First-principles data

- VOF<sub>2</sub> (C2): HSE06 magnitude of the largest V magnetic moment within atomic spheres 0.77 μB, magnitude of the largest O magnetic moment within atomic spheres 0.13 μB
- Ag2RhCl6 (R-3): HSE06 magnitude of the largest Ag magnetic moment within atomic spheres 0.15 μB, magnitude of the largest Rh magnetic moment within atomic spheres 0.12 μB
- YbMnO<sub>3</sub> (P6<sub>3</sub>cm): HSE06 magnitude of the largest Mn magnetic moment within atomic spheres 3.26 μB, magnitude of the largest Yb magnetic moment within atomic spheres 0.98 μB [lab value: ordered moment 3.41 μB (hexagonal manganite, single crystal, for Mn, 13 K, single-crystal neutron diffraction), ordered moment 1.77 μB (hexagonal, for Yb, 1.5 K, neutron powder diffraction)]
- Rb3HgNi2F9 (P-3m1): HSE06 magnitude of the largest Ni magnetic moment within atomic spheres 1.75 μB
- Co(BF<sub>4</sub>)F (C2/c): HSE06 magnitude of the largest Co magnetic moment within atomic spheres 2.60 μB
- RbBa2CrBr8 (P2/m): HSE06 magnitude of the largest Cr magnetic moment within atomic spheres 2.92 μB
- LaMn3Ga4O12 (Im-3): HSE06 magnitude of the largest Mn magnetic moment within atomic spheres 3.36 μB
- MgZn<sub>2</sub>MnO<sub>4</sub> (I-42m): HSE06 magnitude of the largest Mn magnetic moment within atomic spheres 4.05 μB